{"formula": "tetragonal LaVO4", "sg": "I41/amd, no. 141", "case": "tin-for-vanadium substitution, 1/6 substitution", "xc": "DFT-PBE", "theoretical width of the largest electronic gap close to EF [eV]": 3.006, "theoretical HOMO-LUMO energy gap ΔEHL [eV]": 0.000, "experiment": "LaVO4 (P21/c): optical gap = 3.4 eV (roughly, from a Tauc plot that assumes an indirect gap, at room temperature, by diffuse reflectance, on a polycrystal)"}
{"formula": "rutile MnF2", "xc": "DFT-PBEsol", "theoretical width of the largest electronic gap close to EF [eV]": 2.037, "theoretical HOMO-LUMO energy gap ΔEHL [eV]": 2.037, "experiment": "band gap = 9.0 eV (rutile)"}
{"formula": "ordered PbS0.5Te0.5", "sg": "R-3m, no. 166", "case": "neutral missing tellurium atom, supercell of 28 atoms", "xc": "r2SCAN+rVV10", "theoretical width of the largest electronic gap close to EF [eV]": 0.507, "theoretical HOMO-LUMO energy gap ΔEHL [eV]": 0.395}
{"formula": "alpha-quartz GeO2", "sg": "P3221, no. 154", "case": "neutral missing oxygen atom, supercell of 27 atoms", "xc": "DFT-PBEsol", "theoretical width of the largest electronic gap close to EF [eV]": 3.258, "theoretical HOMO-LUMO energy gap ΔEHL [eV]": 3.258, "experiment": "undoped GeO2 (hexagonal, quartz type, P3121): band gap = 6.6 eV"}
{"formula": "Mg2CdHgTe4", "sg": "Pm", "case": "neutral Mg vacancy (site 1 of 2), 32-atom cell", "xc": "DFT-PBEsol", "theoretical width of the largest electronic gap close to EF [eV]": 0.702, "theoretical HOMO-LUMO energy gap ΔEHL [eV]": 0.000}
{"formula": "B-Nb2O5", "sg": "C2/c, no. 15", "xc": "HSE06@PBE", "theoretical width of the largest electronic gap close to EF [eV]": 4.442, "theoretical HOMO-LUMO energy gap ΔEHL [eV]": 4.442, "experiment": "Nb2O5 (phase not stated): band gap = 3.48 eV"}
{"formula": "LaYTa2O8", "sg": "P2, no. 3", "case": "phosphorus-for-oxygen substitution (site 2 of 4), 1/16 substitution", "xc": "HSE06@PBE", "theoretical width of the largest electronic gap close to EF [eV]": 1.443, "theoretical HOMO-LUMO energy gap ΔEHL [eV]": 1.278, "cell spin magnetic moment [Bohr magnetons]": 1, "highest spin moment of any atom [Bohr magnetons]": 0.264}
{"formula": "cubic Li3Bi", "sg": "Fm-3m, no. 225", "xc": "HSEsol", "theoretical width of the largest electronic gap close to EF [eV]": 0.833, "theoretical HOMO-LUMO energy gap ΔEHL [eV]": 0.833, "experiment": "band gap = 0.7 eV (thermal gap)"}
{"formula": "HfGeO4", "sg": "Cmmm", "case": "neutral O vacancy (next to 1 Ge and 2 Hf), 24-atom cell", "xc": "DFT (r2SCAN)", "theoretical width of the largest electronic gap close to EF [eV]": 2.181, "theoretical HOMO-LUMO energy gap ΔEHL [eV]": 2.181}
{"formula": "ordered Mg0.5Zn0.5Se", "sg": "R3m, no. 160", "case": "aluminum-for-zinc substitution, 1/7 substitution", "xc": "DFT (r2SCAN)", "theoretical width of the largest electronic gap close to EF [eV]": 2.113, "theoretical HOMO-LUMO energy gap ΔEHL [eV]": 0.000}
{"formula": "Zn4HfSiO8", "sg": "I-4, no. 82", "xc": "DFT-PBEsol", "theoretical width of the largest electronic gap close to EF [eV]": 2.394, "theoretical HOMO-LUMO energy gap ΔEHL [eV]": 2.394}
{"formula": "SnGe2SeTe2", "sg": "P3m1, no. 156", "case": "sulfur-for-tellurium substitution (3-fold site), 1/8 substitution", "xc": "revTPSS", "theoretical width of the largest electronic gap close to EF [eV]": 0.296, "theoretical HOMO-LUMO energy gap ΔEHL [eV]": 0.296}